B11 ZrAg (space group P4/nmm), +2.4% uniaxial strain along [110]
functional: MEAM (force field)
volume: 20 Å³/atom
expt.: unstrained ZrAg (P4/nmm): volume 19.85 Å³/atom (diffraction)

PbTiO3 (space group P4mm)
functional: DFT-r2SCAN
volume: 13 Å³/atom
expt.: volume 12.68 Å³/atom (298 K, diffraction)

CdBeSSe (space group P3m1)
functional: DFT-PBE
volume: 21 Å³/atom

Ni<sub>2</sub>Si (dinickel silicide) (space group I4/mmm)
functional: DFT (LDA)
volume: 12 Å³/atom
expt.: Ni2Si (P63/mmc): volume 10.51 Å³/atom (diffraction)

damiaoite (PtIn<sub>2</sub>)
functional: PET-OMAD-S (machine-learned potential)
volume: 22 Å³/atom
expt.: volume 21.48 Å³/atom (diffraction)

Mg2Si (space group Fm-3m), +3% uniaxial strain along [001]
functional: PET-OMat-S (machine-learned potential)
volume: 22 Å³/atom
expt.: unstrained Mg2Si (Fm-3m): volume 21.22 Å³/atom (diffraction)

zinc-blende aluminium phosphide (space group F-43m), uniaxial [001] strain of -2%
functional: PET-OMAD-S (machine-learned potential)
volume: 20 Å³/atom

LaIrSi<sub>3</sub> (space group I4mm), ε<sub>biax</sub> = -1% in the (001) plane
functional: PET-OMat-S (machine-learned potential)
volume: 18 Å³/atom
expt.: unstrained LaIrSi3 (I4mm): volume 18.04 Å³/atom (diffraction)